{"compound": "AlGa2NAs2", "space_group": "Cm", "system": "(010) surface plane, 7.5 Å slab", "method": "r2SCAN+SOC", "computed Eg [eV]": 1.72}
{"compound": "AgAuCa6", "space_group": "I4/mmm", "system": "(100) surface plane, 5.2 Å slab", "method": "DFT-HSE06", "computed Eg [eV]": 0.00}
{"compound": "InHgTlBr6", "space_group": "P312", "method": "DFT-HSE06", "computed Eg [eV]": 2.92}
{"compound": "Zr4CoRu3Si4", "space_group": "P-1", "method": "DFT-r2SCAN", "computed Eg [eV]": 0.00}
{"compound": "NiMg2Si", "space_group": "P6_3/mmc", "system": "(10-10) surface plane, 3.5 Å slab", "method": "r2SCAN+rVV10", "computed Eg [eV]": 0.00}
{"compound": "CrW3B4", "space_group": "Imm2", "system": "(010) surface plane, 7.7 Å slab", "method": "DFT-r2SCAN", "remark": "doubtful", "computed Eg [eV]": 0.00}
{"compound": "Zn3P2O8", "space_group": "P-1", "method": "DD-r2SCANH", "computed Eg [eV]": 7.18}
{"compound": "AlIn5As3Sb3", "space_group": "Amm2", "method": "DFT-HSE06", "computed Eg [eV]": 0.00}
{"compound": "ScLa4", "space_group": "I4/mmm", "system": "(101) surface plane, 7.2 Å slab", "method": "DFT-r2SCAN", "computed Eg [eV]": 0.00}
{"compound": "CuAl2-type In2Ag", "system": "(100) surface plane, 13.6 Å slab", "method": "DFT-HSE06", "computed Eg [eV]": 0.00, "observed": "bulk In2Ag (C16, I4/mcm): band gap = 0 eV (a metal, no gap)"}
{"compound": "Al12RuFe3", "space_group": "Amm2", "method": "DFT-HSE06", "computed Eg [eV]": 0.51}
{"compound": "MgAsP", "space_group": "Pna2_1", "method": "RS-DDH", "computed Eg [eV]": 1.97}
{"compound": "tin arsenide (SnAs)", "space_group": "P6_3/mmc", "system": "(10-10) surface plane, 10.3 Å slab", "method": "DFT-PBEsol", "computed Eg [eV]": 0.00}
{"compound": "Al5Ta4", "space_group": "I4/mmm", "method": "DFT-HSE06", "computed Eg [eV]": 0.00}
{"compound": "Zn4Ir4Y3LaCa4", "space_group": "C2", "method": "HSEsol+SOC", "computed Eg [eV]": 0.00}
{"compound": "Mn2SrBaF12", "space_group": "R-3m", "method": "DFT-PBEsol", "computed Eg [eV]": 2.23}
{"compound": "BiSbSe2Te", "space_group": "R3m", "method": "DFT (LDA)", "computed Eg [eV]": 0.45, "observed": "BiSbSe2Te (tetradymite solid solution, R-3m): band gap = 0.3 eV (77 K, scanning tunneling spectroscopy)"}
{"compound": "AlCd2ZnPt4", "space_group": "Fmm2", "method": "DFT-PBEsol", "computed Eg [eV]": 0.00}
{"compound": "ZnAgPS2O2", "space_group": "C2", "method": "DFT-r2SCAN", "computed Eg [eV]": 2.33}
{"compound": "TiZrLu2O7", "space_group": "Imma", "method": "revTPSS", "computed Eg [eV]": 2.31}
{"compound": "HfNbWC3", "space_group": "P3m1", "system": "(11-20) surface, 6.3 Å film", "method": "DFT-PBEsol", "computed Eg [eV]": 0.00}
{"compound": "Au2La3", "space_group": "Fmmm", "method": "DFT-HSE06", "computed Eg [eV]": 0.00}
{"compound": "ZnCoIr2", "space_group": "I-4m2", "system": "(100) surface plane, 9.2 Å slab", "method": "DFT-HSE06", "computed Eg [eV]": 0.00}
{"compound": "Y3RhIn2Al3", "space_group": "P-62m", "method": "DFT-PBEsol", "computed Eg [eV]": 0.00}
{"compound": "TiZrB4", "space_group": "P6/mmm", "system": "(11-20) surface plane, 7.7 Å slab", "method": "HSE12s", "computed Eg [eV]": 0.00}
{"compound": "Ni2CoSe4", "space_group": "C2/m", "method": "OFR2", "computed Eg [eV]": 0.00}
{"compound": "GaHf6P2", "space_group": "P-62m", "system": "(10-10) surface plane, 18.5 Å slab", "method": "r2SCAN+SOC", "computed Eg [eV]": 0.00}
{"compound": "ZnCdMg2Se4", "space_group": "Cm", "system": "(010) surface plane, 10.4 Å slab", "method": "r2SCAN+D3(BJ)", "computed Eg [eV]": 2.63}
{"compound": "Ni2AgAl3", "space_group": "P4/mmm", "method": "DFT-HSE06", "computed Eg [eV]": 0.00}
{"compound": "In5N2P3", "space_group": "Cm", "system": "(010) surface plane, 7.8 Å slab", "method": "DFT-HSE06", "computed Eg [eV]": 1.61}
{"compound": "In3Se4", "space_group": "R-3m", "system": "freestanding sheet, 1 ML", "method": "HSE06+D3(BJ)", "computed Eg [eV]": 0.00, "observed": "In3Se4 (phase not stated): optical gap = 0.55 eV (approximate, self-doped n-type)"}
{"compound": "CoMnSe2", "space_group": "P-4m2", "method": "DFT-HSE06", "remark": "doubtful", "computed Eg [eV]": 0.41}